Relaxed structures from a DFT study of interstitial Ni in As2Se3 (P21/c)

They can include metastable forms and reference structures, such as a clean host or a free molecule. Learned potentials proposed many of the starting structures, and made any amorphous part.

A periodic cell (As24NiSe36, charge +4), relaxed in HSE06:
61
Lattice="0 9.9959 0 0.1042 0 12.0943 12.9675 0 0.0064" pbc="T T T"
As 3.739 6.693 0.076
As 12.569 6.907 0.11
As 8.031 6.759 0.199
Se 4.3 8.808 1.062
Se 8.603 8.811 1.25
Se 0.403 8.941 1.254
Se 2.042 1.922 1.382
Se 6.19 1.955 1.45
Se 10.565 2.018 1.443
Se 2.301 5.851 1.831
Se 6.33 5.99 1.783
Se 11.102 6.141 1.857
As 5.894 8.051 2.867
As 10.252 8.157 2.871
As 1.889 7.91 2.961
As 4.834 2.976 3.197
As 9.274 3.045 3.203
As 0.333 2.859 3.269
Se 12.879 0.713 4.229
Se 4.252 0.888 4.218
Se 8.675 0.972 4.227
Se 0.374 7.044 4.614
Se 8.944 7.029 4.553
Se 4.579 7.059 4.615
Se 11.053 3.727 4.738
Se 1.943 3.713 4.831
Se 6.413 3.797 4.809
As 2.674 1.681 5.866
As 11.4 1.653 5.904
As 7.092 1.78 5.879
As 10.297 8.189 6.211
As 1.748 8.274 6.218
As 5.99 8.312 6.192
Se 2.477 6.243 7.256
Se 6.356 6.239 7.348
Se 10.97 6.169 7.281
Se 4.048 2.912 7.471
Se 8.442 2.944 7.536
Se 12.817 2.901 7.479
Se 8.718 9.002 7.864
Se 0.171 9.071 7.865
Se 4.505 9.247 7.865
As 4.082 7.103 8.82
As 8.123 6.928 8.889
As 12.554 6.982 8.891
As 2.535 2.047 9.126
As 7.137 1.812 9.218
As 11.499 1.913 9.228
Se 6.281 3.824 10.234
Se 2.127 4.111 10.248
Se 11.068 3.976 10.31
Se 6.823 7.954 10.644
Se 11.202 8.007 10.638
Se 2.384 8.024 10.701
Se 4.024 1.014 10.831
Se 8.787 1.162 10.84
Se 0.123 1.145 11.021
As 9.359 3.216 11.888
As 4.816 3.051 11.98
As 0.697 3.257 12.005
Ni 2.267 9.973 12.088

A periodic cell (As24NiSe36, charge +4), relaxed in HSE06:
61
Lattice="0 9.9959 0 0.1042 0 12.0943 12.9675 0 0.0064" pbc="T T T"
As 12.552 6.872 0.142
As 3.792 6.688 0.155
As 8.045 6.752 0.172
Se 4.39 8.791 1.12
Se 8.623 8.81 1.227
Se 0.326 8.908 1.29
Se 2.014 2.003 1.366
Se 6.196 1.995 1.44
Se 10.579 2.01 1.45
Se 6.44 5.959 1.816
Se 11.041 6.091 1.846
Se 2.31 5.845 1.869
As 5.95 8.044 2.872
As 10.257 8.129 2.861
As 1.883 7.923 2.961
As 4.827 2.96 3.217
As 9.279 3.06 3.188
As 0.338 2.875 3.276
Se 12.881 0.735 4.244
Se 4.264 0.869 4.23
Se 8.662 0.988 4.213
Se 0.362 7.036 4.601
Se 4.569 7.041 4.592
Se 8.942 7.027 4.556
Se 11.072 3.76 4.723
Se 1.982 3.72 4.814
Se 6.423 3.791 4.809
As 2.691 1.693 5.875
As 11.415 1.704 5.925
As 7.087 1.774 5.885
As 10.302 8.193 6.204
As 1.731 8.265 6.206
As 5.976 8.261 6.169
Se 2.439 6.241 7.274
Se 10.961 6.175 7.281
Se 6.335 6.205 7.363
Se 4.062 2.922 7.479
Se 8.444 2.942 7.534
Se 12.825 2.921 7.501
Se 4.504 9.224 7.849
Se 8.731 8.983 7.878
Se 0.159 9.09 7.853
As 4.08 7.085 8.815
As 8.115 6.91 8.904
As 12.56 7 8.873
As 2.542 2.035 9.12
As 7.132 1.837 9.229
As 11.441 1.919 9.22
Se 6.345 3.874 10.244
Se 2.116 4.109 10.215
Se 10.954 4.005 10.275
Se 6.81 7.959 10.639
Se 2.413 7.948 10.715
Se 11.195 7.968 10.651
Se 4.1 1.051 10.793
Se 8.767 1.16 10.863
Se 13.003 1.169 10.969
As 4.837 3.087 11.948
As 9.344 3.218 11.917
As 0.637 3.269 11.934
Ni 2.267 9.975 12.087

A periodic cell (As24NiSe36, charge +2), relaxed in HSE06:
61
Lattice="0 9.9959 0 0.1042 0 12.0943 12.9675 0 0.0064" pbc="T T T"
As 12.621 6.894 0.112
As 3.881 6.721 0.201
As 8.162 6.728 0.196
Se 4.55 8.774 1.204
Se 8.758 8.801 1.193
Se 0.398 8.951 1.233
Se 1.915 1.972 1.297
Se 10.49 2.064 1.43
Se 6.133 1.978 1.464
Se 2.364 5.908 1.895
Se 6.617 5.907 1.873
Se 11.159 6.126 1.864
As 6.104 8.008 2.9
As 10.34 8.153 2.874
As 1.923 7.999 2.952
As 0.325 2.878 3.217
As 4.765 2.994 3.197
As 9.188 3.087 3.18
Se 12.831 0.767 4.222
Se 4.166 0.894 4.184
Se 8.603 0.997 4.185
Se 4.655 7.024 4.586
Se 9.033 7.042 4.571
Se 0.417 7.079 4.595
Se 10.941 3.78 4.729
Se 1.913 3.724 4.806
Se 6.314 3.779 4.86
As 2.62 1.695 5.857
As 7.02 1.742 5.861
As 11.352 1.734 5.898
As 6.03 8.231 6.193
As 10.367 8.225 6.23
As 1.797 8.261 6.228
Se 11.067 6.187 7.23
Se 2.506 6.233 7.278
Se 6.45 6.188 7.361
Se 3.999 2.879 7.489
Se 8.349 2.927 7.521
Se 12.732 2.939 7.505
Se 8.783 8.968 7.905
Se 0.254 9.067 7.901
Se 4.548 9.193 7.87
As 8.199 6.88 8.914
As 12.62 6.966 8.892
As 4.093 7.08 8.867
As 2.493 1.958 9.132
As 7.042 1.813 9.217
As 11.28 1.957 9.19
Se 6.22 3.841 10.224
Se 2.054 4.05 10.189
Se 10.773 4.058 10.218
Se 11.253 7.985 10.625
Se 6.893 7.905 10.661
Se 2.503 7.984 10.787
Se 4.018 1.006 10.851
Se 8.627 1.168 10.897
Se 12.832 1.186 10.886
As 0.538 3.237 11.884
As 9.223 3.242 11.894
As 4.762 3.064 11.976
Ni 2.26 9.976 12.089

A periodic cell (As24NiSe36, charge +2, net moment 2 μB), relaxed in HSE06:
61
Lattice="0 9.9959 0 0.1042 0 12.0943 12.9675 0 0.0064" pbc="T T T"
As 12.54 6.813 0.143
As 3.822 6.676 0.152
As 8.12 6.75 0.174
Se 4.424 8.789 1.076
Se 8.757 8.804 1.185
Se 0.309 8.84 1.281
Se 1.95 2.087 1.431
Se 6.145 2.004 1.463
Se 10.512 2.049 1.468
Se 2.346 5.873 1.889
Se 6.52 6.002 1.851
Se 11.056 6.044 1.874
As 5.989 8.095 2.871
As 10.322 8.11 2.868
As 1.87 7.959 2.962
As 0.363 2.948 3.223
As 4.778 3.023 3.199
As 9.175 3.074 3.203
Se 12.853 0.822 4.201
Se 4.17 0.921 4.176
Se 8.579 0.978 4.19
Se 0.385 7.044 4.614
Se 4.643 7.05 4.584
Se 8.979 7.053 4.572
Se 1.935 3.755 4.846
Se 10.831 3.786 4.825
Se 6.341 3.781 4.858
As 2.633 1.713 5.862
As 7.026 1.744 5.879
As 11.348 1.713 5.89
As 1.785 8.247 6.221
As 10.358 8.22 6.212
As 6.038 8.251 6.201
Se 2.482 6.206 7.238
Se 11.041 6.181 7.232
Se 6.556 6.177 7.265
Se 4.032 2.916 7.47
Se 8.405 2.912 7.519
Se 12.743 2.912 7.508
Se 0.249 9.039 7.908
Se 8.807 8.989 7.902
Se 4.531 9.139 7.889
As 8.209 6.893 8.887
As 12.605 6.938 8.891
As 4.054 7.013 8.861
As 2.547 2.001 9.122
As 7.063 1.854 9.222
As 11.396 1.869 9.22
Se 6.326 3.918 10.217
Se 10.866 3.963 10.239
Se 2.072 4.086 10.196
Se 6.872 7.917 10.622
Se 11.24 7.958 10.628
Se 2.467 7.872 10.653
Se 4.109 1.121 10.804
Se 8.627 1.161 10.906
Se 12.96 1.172 11.014
As 4.843 3.148 11.949
As 9.265 3.216 11.916
As 0.596 3.285 11.933
Ni 2.261 9.978 12.089

A periodic cell (As24NiSe36, charge +3, net moment 1 μB), relaxed in DD-RSH-CAM:
61
Lattice="0 9.9959 0 0.1042 0 12.0943 12.9675 0 0.0064" pbc="T T T"
As 3.785 6.628 0.174
As 8.056 6.759 0.172
As 12.476 6.79 0.16
Se 4.381 8.74 1.113
Se 8.641 8.81 1.24
Se 0.219 8.814 1.31
Se 6.21 2.004 1.425
Se 1.997 2.132 1.413
Se 10.583 2.024 1.457
Se 2.28 5.843 1.892
Se 6.48 5.959 1.85
Se 10.954 6.019 1.859
As 5.943 8.042 2.889
As 10.258 8.081 2.872
As 1.783 7.922 2.969
As 0.424 2.938 3.218
As 4.849 2.991 3.198
As 9.224 3.036 3.191
Se 12.911 0.817 4.201
Se 4.255 0.892 4.18
Se 8.627 0.942 4.189
Se 0.317 7.015 4.644
Se 4.592 7.033 4.618
Se 8.919 7.035 4.587
Se 2.026 3.748 4.814
Se 6.435 3.773 4.82
Se 10.861 3.767 4.816
As 2.712 1.712 5.854
As 7.092 1.739 5.882
As 11.4 1.702 5.885
As 1.71 8.248 6.231
As 10.301 8.226 6.208
As 5.99 8.261 6.207
Se 2.397 6.213 7.271
Se 6.534 6.196 7.274
Se 10.955 6.191 7.27
Se 4.106 2.946 7.44
Se 8.472 2.929 7.505
Se 12.8 2.929 7.473
Se 8.766 9.022 7.901
Se 0.17 9.071 7.905
Se 4.478 9.145 7.89
As 8.169 6.928 8.901
As 3.999 7.022 8.866
As 12.541 6.971 8.892
As 2.64 2.039 9.116
As 7.132 1.882 9.22
As 11.449 1.921 9.202
Se 6.435 3.946 10.23
Se 10.912 4.004 10.24
Se 2.146 4.12 10.192
Se 6.808 7.94 10.633
Se 2.427 7.829 10.67
Se 11.181 7.959 10.665
Se 4.205 1.147 10.774
Se 8.748 1.155 10.852
Se 13.01 1.22 10.977
As 4.915 3.171 11.929
As 9.334 3.206 11.918
As 0.64 3.332 11.909
Ni 2.265 9.978 12.09

A periodic cell (As24NiSe36, charge +2, net moment 2 μB), relaxed in DD-RSH-CAM:
61
Lattice="0 9.9959 0 0.1042 0 12.0943 12.9675 0 0.0064" pbc="T T T"
Ni 2.166 9.992 0.006
As 3.82 6.663 0.172
As 8.087 6.766 0.169
As 12.498 6.813 0.153
Se 4.416 8.781 1.098
Se 8.719 8.815 1.193
Se 0.252 8.834 1.301
Se 6.189 2.014 1.47
Se 10.552 2.037 1.485
Se 1.974 2.143 1.452
Se 2.326 5.862 1.894
Se 6.505 5.995 1.855
Se 11.006 6.035 1.871
As 5.973 8.082 2.885
As 10.282 8.105 2.868
As 1.818 7.941 2.963
As 0.412 2.969 3.243
As 4.834 3.04 3.214
As 9.197 3.062 3.209
Se 12.895 0.842 4.213
Se 4.229 0.939 4.195
Se 8.6 0.966 4.203
Se 0.353 7.025 4.627
Se 8.941 7.05 4.573
Se 4.628 7.057 4.602
Se 10.828 3.784 4.844
Se 1.987 3.777 4.858
Se 6.4 3.804 4.869
As 2.689 1.738 5.877
As 11.379 1.717 5.899
As 7.073 1.768 5.9
As 1.741 8.249 6.225
As 10.326 8.223 6.209
As 6.019 8.272 6.21
Se 2.444 6.213 7.246
Se 10.996 6.186 7.24
Se 6.572 6.205 7.265
Se 8.457 2.941 7.536
Se 12.771 2.931 7.506
Se 4.077 2.962 7.475
Se 0.202 9.048 7.908
Se 8.798 9.024 7.906
Se 4.502 9.144 7.897
As 8.2 6.929 8.902
As 12.562 6.948 8.896
As 4.018 7.017 8.863
As 2.612 2.046 9.139
As 7.116 1.886 9.241
As 11.426 1.906 9.224
Se 6.389 3.953 10.24
Se 2.104 4.122 10.211
Se 10.89 3.99 10.258
Se 6.846 7.953 10.626
Se 11.21 7.976 10.642
Se 2.457 7.844 10.653
Se 4.179 1.157 10.802
Se 8.68 1.179 10.916
Se 12.983 1.208 11.011
As 9.307 3.227 11.946
As 0.61 3.324 11.935
As 4.899 3.176 11.96

A periodic cell (As24NiSe36, charge +1, net moment 1 μB), relaxed in DD-RSH-CAM:
61
Lattice="0 9.9959 0 0.1042 0 12.0943 12.9675 0 0.0064" pbc="T T T"
As 12.523 6.798 0.145
As 3.87 6.666 0.186
As 8.152 6.735 0.162
Se 0.253 8.834 1.244
Se 4.486 8.753 1.163
Se 8.761 8.796 1.18
Se 1.893 2.136 1.418
Se 6.157 2.001 1.46
Se 10.51 2.059 1.46
Se 2.329 5.895 1.885
Se 6.63 5.924 1.87
Se 11.033 6.023 1.872
As 1.811 7.988 2.922
As 6.05 8.018 2.875
As 10.328 8.097 2.861
As 0.421 3.004 3.206
As 4.789 3.017 3.195
As 9.137 3.058 3.191
Se 4.186 0.915 4.174
Se 12.852 0.889 4.185
Se 8.555 0.952 4.174
Se 0.363 7.039 4.602
Se 4.662 7.022 4.592
Se 8.993 7.049 4.579
Se 1.997 3.776 4.847
Se 10.726 3.801 4.846
Se 6.348 3.779 4.86
As 2.666 1.728 5.869
As 7.021 1.734 5.875
As 11.339 1.745 5.883
As 1.752 8.232 6.217
As 6.045 8.218 6.21
As 10.363 8.229 6.219
Se 2.419 6.183 7.238
Se 6.659 6.162 7.245
Se 11.035 6.183 7.231
Se 4.054 2.921 7.484
Se 8.391 2.915 7.513
Se 12.723 2.94 7.501
Se 0.232 9.047 7.911
Se 8.83 9.015 7.919
Se 4.532 9.075 7.907
As 8.248 6.906 8.899
As 12.595 6.945 8.895
As 3.995 6.958 8.877
As 7.056 1.867 9.231
As 11.333 1.946 9.218
As 2.606 1.973 9.164
Se 6.35 3.943 10.216
Se 10.757 4.045 10.217
Se 2.089 4.068 10.198
Se 6.874 7.905 10.628
Se 11.228 7.961 10.63
Se 2.524 7.824 10.665
Se 4.165 1.125 10.84
Se 8.623 1.165 10.911
Se 12.897 1.206 10.928
As 4.862 3.163 11.943
As 9.236 3.229 11.923
As 0.547 3.295 11.896
Ni 2.261 9.978 12.089
